DFT results

glaserite-type Rb3YV2O8 was studied in r2SCAN meta-GGA, where its theoretical k-mesh bandgap (can be wider than the actual bandgap, values under 0.1 eV given as 0) equals 3.52 eV.
TiTa in Cmmm, No. 65 (-1.2% uniaxial strain along [100]) was studied in DFT (PBEsol), where its D(E) averaged from about 0.2 eV below to about 0.2 eV above EF equals 1.790 states/eV per atom and its average band velocity magnitude at EF equals 3.495 10⁵ m/s.
Within r2SCAN meta-GGA, W3Re in Immm is found to have a V/N of 15.7 Å³ per atom.
TaTiRu2Co2 in Imm2 was studied in DFT (PBEsol), where its D(E) averaged from about 0.2 eV below to about 0.2 eV above EF equals 1.201 states/eV per atom.
Within PET-OMat-S (machine-learned potential), Nb2WTiO8 in Pmmm, No. 47 is found to have a lowest zone-center optical phonon frequency (negative if imaginary) of -115.6 cm^-1.
Within optB88-vdW, Zr5Al2C3 in R-3m, No. 166 is found to have a D(E) averaged from about 0.2 eV below to about 0.2 eV above EF of 0.288 states/eV per atom.
Within PBE+D3(BJ), Zn2PCl in P3m1 (-0.75% biaxial strain in the (0001) plane) is found to have a strain energy of 1.565 meV per atom and a half-trace of the in-plane stress tensor (compression negative) of -1.127 GPa.
Zn2TaNb3Ge4Sb2 in I4mm was studied in SevenNet-l3i5 (machine-learned potential), where its polycrystalline shear modulus in the Voigt-Reuss-Hill approximation equals 46.77 GPa, its Young's modulus (Voigt–Reuss–Hill average) equals 125.8 GPa, its c11 equals 246.1 GPa, its c12 equals 69.88 GPa, its c13 equals 91.55 GPa and its c33 equals 219.3 GPa.
LuScTa2O8 in Cm, No. 8 (-3% uniaxial strain along [100]) was studied in DFT (PBE), where its strain energy equals 7.569 meV per atom and its uniaxial stress (tension positive) equals -5.354 GPa.
GaAlO3 in R3, No. 146 (+2.25% biaxial strain in the (0001) plane) was studied in DFT (PBE), where its strain energy equals 14.00 meV per atom and its half-trace of the in-plane stress tensor (compression negative) equals 10.15 GPa.
Within DFT (PBE), YNb in Cm, No. 8 (-2% uniaxial strain along [100]) is found to have a D(E) averaged from about 0.2 eV below to about 0.2 eV above EF of 1.273 states/eV per atom, a strain energy of 1.474 meV per atom and a uniaxial stress (tension positive) of -1.049 GPa.
NbMo2ReS8 in P3m1, No. 156 (+3% biaxial strain in the (0001) plane, other dimensions held) was studied in rev-vdW-DF2, where its average nearest-neighbor distance equals 2.444 Å, its shortest Re–X distance (X in the first shell) equals 2.404 Å and its maximum first-shell Re–neighbour separation r_max equals 2.413 Å.
Within HSE06@PBE, PbGeSiN4 in Pm, No. 6 is found to have a theoretical bandgap of 1.49 eV.
Within DFT (PBEsol), TlPbClI2 in P4/mmm, No. 123 (at 3 GPa) is found to have a V/N of 37.9 Å³ per atom.
Within PET-MAD-S 1.6 (machine-learned potential), B2NP in P3m1 (+1% biaxial strain in the (11-20) plane) is found to have a V/N of 8.9 Å³ per atom.
Within DFT (PBEsol), Sr2CuTeO6 (strontium copper tellurate) in I4/mmm, No. 139 (on the lattice of Ba2CuTeO6) (remark: doubtful: the run may have ended in a false, metastable or unconverged electronic or spin state) is found to have a D(E) averaged from about 0.2 eV below to about 0.2 eV above EF of 0.358 states/eV per atom and a highest spin moment of any atom of 0.000 Bohr magnetons. Measurements on unstrained Sr2CuTeO6 (I4/m) find an ordered moment of 0.69 μB (for Cu, at 1.5 K, by neutron diffraction).
baddeleyite-type titanium(IV) oxide in P21/c, No. 14 was studied in RPBE (remark: doubtful: it includes the strain energy of another functional's geometry), where its heat of formation equals -2.88 eV atom⁻¹. Experimentally, TiO2 (rutile, P42/mnm) has a formation enthalpy of -945 kJ/mol (298.15 K).
Within PBE+SOC, Pb3SiS in P3m1, No. 156 (at 2 GPa) is found to have a theoretical bandgap of 0.00 eV.
Within DFT (PBEsol), wurtzite aluminium arsenide in P63mc, No. 186 is found to have a V/N of 23.0 Å³ per atom. Experimentally, AlAs (F-43m) has a volume of 22.67 Å³/atom (diffraction).
TlGaBiI in P63mc, No. 186 was studied in DFT (PBEsol), where its heat of formation equals -0.03 eV atom⁻¹.
Ca2MgPbGe2 in P-4m2, No. 115 (+1.2% biaxial strain in the (110) plane) was studied in DFT (PBE), where its V/N equals 29.5 Å³ per atom.
Co2SnSi in Imm2 (-3% biaxial strain in the (100) plane, other dimensions held) was studied in r2SCAN meta-GGA, where its D(E) averaged from about 0.4 eV below to about 0.4 eV above EF equals 0.493 states/eV per atom.
Within DFT (PBEsol), HfTa2Nb2C5 in R-3m, No. 166 is found to have a theoretical bandgap of 0.00 eV.
Within DFT (PBE), TaMoN2Br2 in P-6m2, No. 187 (on the lattice of TaMoN2I2) is found to have a magnetic moment per atom of 0.00 μB per atom.
TiMo2SnS8 in C2/m, No. 12 (+2.25% uniaxial strain along [100]) was studied in GFN1-xTB (tight binding) (remark: doubtful: it relaxed to a cell whose proportions differ from the given one's by over 8%), where its D(E) averaged from about 0.4 eV below to about 0.4 eV above EF equals 0.696 states/eV per atom, its strain energy equals 1.900 meV per atom and its uniaxial stress (tension positive) equals 1.096 GPa.
GeSi7 in P-43m, No. 215 (+2% uniaxial strain along [111]) was studied in HSE06@PBE, where its theoretical bandgap equals 0.89 eV.
Within r2SCAN+rVV10, PbTaCSn in P3m1, No. 156 is found to have a D(E) averaged from about 0.4 eV below to about 0.4 eV above EF of 0.501 states/eV per atom.
Within r2SCAN meta-GGA, a 2D form of PtSSe (+3% biaxial strain in its plane) is found to have a strain energy of 22.77 meV per atom and a mean in-plane 2D stress (positive = tensile) of 3.091 N/m.
Within r2SCAN meta-GGA, t-elemental selenium is found to have a lowest zone-center optical phonon frequency (negative if imaginary) of 92.37 cm^-1.
K2PtC2 in P-3m1 was studied in GLLB-SC (remark: doubtful: the differences between the cells may be largely numerical noise or rounding), where its hole effective mass (harmonic mean over directions) equals 0.599 m0.
Within DFT (PBE), Y2ScAlO6 in P4/mmm (remark: doubtful: it includes the strain energy of another functional's geometry) is found to have a heat of formation of -3.08 eV atom⁻¹.
Within DFT (PBEsol), NaInS2 in Pna21, No. 33 is found to have a theoretical density of 3.141 g cm⁻³, an average nearest-neighbor distance of 2.526 Å, a lattice parameter a of 7.046 Å, a unit-cell parameter b of 9.036 Å, a cell length c of 6.706 Å and an average nearest-neighbor distance at the 4-coordinate Na site of 2.748 Å.